Calculated properties

Task: estimate the r2SCANh result for monoclinic Gd2 Hf1 Mg1 O6 (space group P2_1/c, no. 14).
Answer: highest magnetic moment on any atom 6.87 μB, saturation magnetic polarisation J_s 0.00 T and energy gain of the FM state over the most stable alternative spin configuration -1 meV per magnetic atom

Q: What does r2SCAN+rVV10 give for triclinic Ag5 Al1 Cd3 Ge2 Mn1 Se6 Te6 (space group P1, no. 1) (remark: the magnetic order is undecided)?
A: The highest magnetic moment on any atom is 4.26 μB, the saturation magnetic polarisation J_s is 0.09 T and the energy gain of the FM state over the most stable alternative spin configuration is -6 meV per magnetic atom.

Q: What does r2SCAN meta-GGA give for hexagonal Na1 Pd7 (space group P6_3/mmc, no. 194) (remark: the magnetic order is undecided)?
A: The highest magnetic moment on any atom is 0.32 μB, the saturation magnetic polarisation J_s is 0.19 T, the magnitude of the spin polarisation P at the Fermi energy is 40 % and the energy gain of the FM state over the most stable alternative spin configuration is 3 meV per magnetic atom.

Experiment gives Fe1 Pd1 (CuAuI type, P4/mmm) an ordered moment of 2.85 μB (for Fe). Experiment gives Fe1 Pd1 (P4/mmm) a saturation magnetisation of 1.382 T.
Q: What does r2SCAN meta-GGA give for monoclinic Fe1 Pd1 (space group P2/m, no. 10)?
A: The highest magnetic moment on any atom is 3.28 μB, the saturation magnetic polarisation J_s is 1.44 T, the magnitude of the spin polarisation P at the Fermi energy is 60 % and the energy gain of the FM state over the most stable alternative spin configuration is 35 meV per magnetic atom.

Task: estimate the r2SCAN+U+rVV10 result for Na2Cu(SO4)2 (space group C2/m).
Answer: highest magnetic moment on any atom 0.71 μB, saturation magnetic polarisation J_s 0.00 T and energy gain of the FM state over the most stable alternative spin configuration -12 meV per magnetic atom

Q: What does r2SCAN+U give for Ba2SrLa2Cu2Ti3O15 (space group Pma2)?
A: The highest magnetic moment on any atom is 0.63 μB, the saturation magnetic polarisation J_s is 0.00 T, the magnitude of the spin polarisation P at the Fermi energy is 0.00 % and the energy gain of the FM state over the most stable alternative spin configuration is -35 meV per magnetic atom.

In the lab, Ni3 O8 V2 (Cmce) shows an ordered moment of 2.4 μB (single crystal, for Ni, 0.1 K, single-crystal neutron diffraction).
Task: estimate the r2SCAN+U result for orthorhombic Ni3 O8 V2 (space group Pmna, no. 53) (remark: the magnetic order is undecided).
Answer: highest magnetic moment on any atom 1.68 μB, saturation magnetic polarisation J_s 0.17 T and energy gain of the FM state over the most stable alternative spin configuration 0.0 meV per magnetic atom

Task: estimate the r2SCAN+U result for hexagonal Cs1 F3 V1 (space group P6_3/mmc, no. 194).
Answer: highest magnetic moment on any atom 2.21 μB, saturation magnetic polarisation J_s 0.00 T and energy gain of the FM state over the most stable alternative spin configuration -122 meV per magnetic atom

Task: estimate the r2SCAN+rVV10 result for monoclinic Al16 In15 Sb31 Se1 Tc1 (space group Cm, no. 8).
Answer: highest magnetic moment on any atom 3.11 μB, saturation magnetic polarisation J_s 0.00 T and energy gain of the FM state over the most stable alternative spin configuration -8 meV per magnetic atom

Task: estimate the r2SCAN meta-GGA result for tetragonal Co1 Ga5 U1 (space group P4/mmm, no. 123).
Answer: highest magnetic moment on any atom 2.16 μB, saturation magnetic polarisation J_s 0.00 T, magnitude of the spin polarisation P at the Fermi energy 0.00 % and energy gain of the FM state over the most stable alternative spin configuration -81 meV per magnetic atom

Q: What does r2SCAN+U give for triclinic Ca7 Cu16 Li1 O32 (space group P1, no. 1)?
A: The highest magnetic moment on any atom is 0.08 μB, the saturation magnetic polarisation J_s is 0.02 T, the magnitude of the spin polarisation P at the Fermi energy is 85 % and the energy gain of the FM state over the most stable alternative spin configuration is 4 meV per magnetic atom.

Q: What does r2SCAN meta-GGA give for orthorhombic Mg4 Ni1 O5 (space group Fdd2, no. 43)?
A: The highest magnetic moment on any atom is 1.61 μB, the saturation magnetic polarisation J_s is 0.00 T and the energy gain of the FM state over the most stable alternative spin configuration is -73 meV per magnetic atom.

Q: What does r2SCAN meta-GGA give for tetragonal Co4 Ge5 (space group P-4c2, no. 116)?
A: The highest magnetic moment on any atom is 0.65 μB, the saturation magnetic polarisation J_s is 0.00 T and the magnitude of the spin polarisation P at the Fermi energy is 14 %.

Measurements on Co1 Fe2 Ge1 (F-43m) find a saturation moment per atom of 1.25 μB (polycrystal, 5 K, SQUID magnetometry at 5 T).
Q: What does r2SCAN meta-GGA give for orthorhombic Co1 Fe2 Ge1 (space group Cmcm, no. 63)?
A: The highest magnetic moment on any atom is 2.80 μB, the saturation magnetic polarisation J_s is 1.70 T and the magnitude of the spin polarisation P at the Fermi energy is 42 %.

Q: What does r2SCAN+U give for Ca7Cu8NiO16 (space group Amm2)?
A: The highest magnetic moment on any atom is 1.69 μB, the saturation magnetic polarisation J_s is 0.00 T and the energy gain of the FM state over the most stable alternative spin configuration is -1 meV per magnetic atom.

Task: estimate the HSE06 hybrid DFT result for α-Gd2S3.
Answer: highest magnetic moment on any atom 7.00 μB and energy gain of the FM state over the most stable alternative spin configuration -1 meV per magnetic atom

Task: estimate the r2SCAN meta-GGA result for ZnSc3N2 (space group P63/mmc).
Answer: highest magnetic moment on any atom 0.03 μB, saturation magnetic polarisation J_s 0.02 T and magnitude of the spin polarisation P at the Fermi energy 27 %

Task: estimate the r2SCAN+rVV10 result for CaMg8Hg22RuSe32 (space group P-42m) (remark: the magnetic order is undecided).
Answer: highest magnetic moment on any atom 1.27 μB, saturation magnetic polarisation J_s 0.00 T and energy gain of the FM state over the most stable alternative spin configuration -2 meV per magnetic atom

Measurements on Sm2NiMnO6 (P21/c) find a saturation moment per atom of 0.556 μB (polycrystal, SQUID-VSM at 5 K).
Task: estimate the r2SCAN+U result for double perovskite Sm2NiMnO6 (remark: 4f moments left out).
Answer: highest magnetic moment on any atom 2.72 μB, saturation magnetic polarisation J_s 0.52 T and energy gain of the FM state over the most stable alternative spin configuration 21 meV per magnetic atom

Task: estimate the r2SCAN meta-GGA result for CuB2O4 (space group P21/c).
Answer: highest magnetic moment on any atom 0.71 μB, saturation magnetic polarisation J_s 0.00 T and energy gain of the FM state over the most stable alternative spin configuration -6.1 meV per magnetic atom

Q: What does r2SCAN+U give for CuMoO4-III?
A: The highest magnetic moment on any atom is 0.66 μB, the saturation magnetic polarisation J_s is 0.00 T and the energy gain of the FM state over the most stable alternative spin configuration is -21 meV per magnetic atom.

Q: What does r2SCAN+rVV10 give for Gd4InAl3Ta2O16 (space group P21) (remark: the magnetic order is undecided)?
A: The highest magnetic moment on any atom is 6.86 μB, the saturation magnetic polarisation J_s is 0.00 T and the energy gain of the FM state over the most stable alternative spin configuration is -2 meV per magnetic atom.

Q: What does r2SCAN+U+rVV10 give for LiNi4CrO6 (space group C2/m)?
A: The highest magnetic moment on any atom is 2.48 μB, the saturation magnetic polarisation J_s is 0.00 T and the energy gain of the FM state over the most stable alternative spin configuration is -62 meV per magnetic atom.

Q: What does DFT (PBEsol) give for orthorhombic Co1 Ir1 Mg1 (space group Cmcm, no. 63)?
A: The highest magnetic moment on any atom is 0.80 μB, the saturation magnetic polarisation J_s is 0.00 T, the magnitude of the spin polarisation P at the Fermi energy is 0.00 % and the energy gain of the FM state over the most stable alternative spin configuration is -12 meV per magnetic atom.

Task: estimate the r2SCAN meta-GGA result for hexagonal La2 Lu3 Na1 (space group P-6m2, no. 187) (remark: the magnetic order is undecided).
Answer: highest magnetic moment on any atom 0.28 μB, saturation magnetic polarisation J_s 0.04 T, magnitude of the spin polarisation P at the Fermi energy 11 % and energy gain of the FM state over the most stable alternative spin configuration 0.4 meV per magnetic atom

Task: estimate the r2SCAN meta-GGA result for trigonal Ag8 Mg1 Ni18 Pt33 (space group P-3m1, no. 164).
Answer: highest magnetic moment on any atom 1.15 μB, saturation magnetic polarisation J_s 0.00 T, magnitude of the spin polarisation P at the Fermi energy 0.00 % and energy gain of the FM state over the most stable alternative spin configuration -17.9 meV per magnetic atom

Task: estimate the r2SCAN meta-GGA result for Gd2Mo3O12 (space group Ia-3d) (remark: the magnetic order is undecided).
Answer: highest magnetic moment on any atom 6.86 μB, saturation magnetic polarisation J_s 0.00 T and energy gain of the FM state over the most stable alternative spin configuration 0.0 meV per magnetic atom

Task: estimate the r2SCAN meta-GGA result for orthorhombic Bi1 C1 La3 (space group Cmmm, no. 65) (remark: the magnetic order is undecided).
Answer: highest magnetic moment on any atom 0.06 μB, saturation magnetic polarisation J_s 0.04 T and magnitude of the spin polarisation P at the Fermi energy 1 %

Q: What does r2SCAN meta-GGA give for Mn2FeRh4Pb (space group Pmmn)?
A: The highest magnetic moment on any atom is 3.97 μB, the saturation magnetic polarisation J_s is 1.37 T, the magnitude of the spin polarisation P at the Fermi energy is 99 % and the energy gain of the FM state over the most stable alternative spin configuration is 49 meV per magnetic atom.

Task: estimate the r2SCAN+rVV10 result for tetragonal Ba1 N2 (space group I4/mmm, no. 139).
Answer: highest magnetic moment on any atom 0.23 μB, saturation magnetic polarisation J_s 0.00 T, magnitude of the spin polarisation P at the Fermi energy 0.00 % and energy gain of the FM state over the most stable alternative spin configuration -52.7 meV per magnetic atom

Task: estimate the r2SCAN meta-GGA result for V4Ni12Cu3Ga (space group P21/m) (remark: the magnetic order is undecided).
Answer: highest magnetic moment on any atom 0.31 μB, saturation magnetic polarisation J_s 0.00 T, magnitude of the spin polarisation P at the Fermi energy 0.00 % and energy gain of the FM state over the most stable alternative spin configuration -1 meV per magnetic atom

Task: estimate the r2SCAN meta-GGA result for Fe2Ni3Al (space group P4/mmm).
Answer: highest magnetic moment on any atom 3.07 μB, saturation magnetic polarisation J_s 1.25 T, magnitude of the spin polarisation P at the Fermi energy 40 % and energy gain of the FM state over the most stable alternative spin configuration 5 meV per magnetic atom